Computed values

HSE run on MnTe (manganese telluride) [Cmcm] finished: largest spin moment on one atom = 4.297 μB; vs lab value: MnTe (P63/mmc): ordered moment = 4.35 μB (single crystal, for Mn, single-crystal neutron diffraction at 90 K)